Task: estimate the PET-OMAD-S (machine-learned potential) result for B1 LaN.
Answer: volume 18.5 Å³/atom
Measurements on it find a volume of 18.50 Å³/atom (diffraction).